Computed values

We ran DFT (PBEsol) on cubic Ba2ZrPbO6 (space group Fm-3m) (-1% (111) biaxial strain) and found that its total (electronic + ionic) dielectric constant is 45.7. When monoclinic aluminum chloride (space group C2/m) (+2.4% (001) biaxial strain) is calculated with r²SCAN+D3(BJ)-ATM, the total (electronic + ionic) dielectric constant is 5.6. When MgZn2O3 (space group Imm2) is calculated with DFT (PBEsol), the total (electronic + ionic) dielectric constant is 8.2. We ran DFT (PBEsol) on orthorhombic NaThCuS3 (space group Cmcm) and found that its total (electronic + ionic) dielectric constant is 14.7. When α-silicon nitride (space group P31c) (-0.8% (0001) biaxial strain) is calculated with DFT (PBEsol), the total (electronic + ionic) dielectric constant is 8.2. As measured, unstrained Si3N4 (α, P31c) has a static permittivity of 7.68 (CVD, at 35 GHz, density 3.15 g/cm3). We ran DFT (PBEsol) on InScN2 (space group P-4m2) (+0.5% biaxial strain in the (001) plane) and found that its total (electronic + ionic) dielectric constant is 12.4. When wurtzite zinc telluride (ε_biax = +2.4% in the (0001) plane, all other strains zero) is calculated with DFT (PBE) (remark: doubtful), the total (electronic + ionic) dielectric constant is 12.6. Experimentally, unstrained ZnTe (sphalerite, F-43m) has a static permittivity of 9.67. We ran DFT (PBEsol) on α-silver orthovanadate (-1.5% (001) biaxial strain) (remark: doubtful) and found that its total (electronic + ionic) dielectric constant is 12.2. As measured, unstrained Ag3VO4 (C2/c) has a static permittivity of 13 (polycrystal, 92% dense, 298 K, AC impedance spectroscopy). We ran DFT (PBEsol) on antifluorite beryllium carbide (+2.4% (110) biaxial strain) and found that its total (electronic + ionic) dielectric constant is 15.9. We ran DFT (PBEsol) on cubic Ba2ZrSnO6 (space group Fm-3m) (applied [001]–[110] shear of +2.4%) and found that its total (electronic + ionic) dielectric constant is 28.9. When monoclinic Mg2GeSiN4 (space group Pc) (under 2.5 GPa) is calculated with DFT (PBEsol), the total (electronic + ionic) dielectric constant is 8.8. When rock salt strontium oxide is calculated with DFT (PBE), the total (electronic + ionic) dielectric constant is 20.3. As measured, it has a static permittivity of 13. When gallium phosphide (-1.2% (001) biaxial strain) is calculated with DFT (PBE), the total (electronic + ionic) dielectric constant is 12.7. Experimentally, unstrained GaP (F-43m) has a static permittivity of 10.7. We ran r²SCAN+D3(BJ)-ATM on cubic Sr2HfSnO6 (space group Fm-3m) (using the Sr2HfGeO6 cell parameters) and found that its total (electronic + ionic) dielectric constant is 28.3. When aluminum antimonide (-1.2% (111) biaxial strain) is calculated with DFT (PBEsol), the total (electronic + ionic) dielectric constant is 13.1. As measured, unstrained AlSb (F-43m) has a static permittivity of 12.04. We ran r2SCAN meta-GGA on trigonal TiSiC2 (space group P3m1) (+1% (0001) biaxial strain) and found that its total (electronic + ionic) dielectric constant is 17.6. We ran DFT-LDA on stishovite (silica) (space group P42/mnm) (applied [100]–[001] shear of +1.2%) and found that its total (electronic + ionic) dielectric constant is 10.1. Measurements on unstrained SiO2 (amorphous, quartz glass) find a static permittivity of 3.8. When rhombohedral AlGaN2 (space group R-3m) is calculated with DFT (PBEsol), the total (electronic + ionic) dielectric constant is 30.1. We ran DFT (PBE) on zinc blende beryllium oxide (ε_biax = +1.6% in the (111) plane, all other strains zero) and found that its total (electronic + ionic) dielectric constant is 7.6. Measurements on unstrained BeO (P63mc) find a static permittivity of 7.16 (a mean over directions, by the two-terminal method). We ran DFT (PBEsol) on Ga3AlN4 (space group P-43m) (+1% uniaxial strain along [111]) and found that its total (electronic + ionic) dielectric constant is 10.0. We ran DFT (PBEsol) on orthorhombic Al4PAs3 (space group Amm2) (remark: doubtful) and found that its total (electronic + ionic) dielectric constant is 11.3. We ran DFT (PBEsol) on HfO2 (space group P42/nmc) (-3% biaxial strain in the (001) plane, other dimensions held) (remark: doubtful) and found that its total (electronic + ionic) dielectric constant is 28.9. Experiment gives HfO2 (phase not stated) a static permittivity of 25 (gate dielectric). When trigonal PbGe2C3 (space group P3m1) is calculated with DFT (PBEsol) (remark: doubtful), the total (electronic + ionic) dielectric constant is 14.7. When cubic tin dioxide (space group Fd-3m) is calculated with DFT-LDA, the total (electronic + ionic) dielectric constant is 6.8. Measurements on SnO2 (cassiterite, P42/mnm) find a static permittivity of 14 (natural mineral, dielectric-liquid separation method).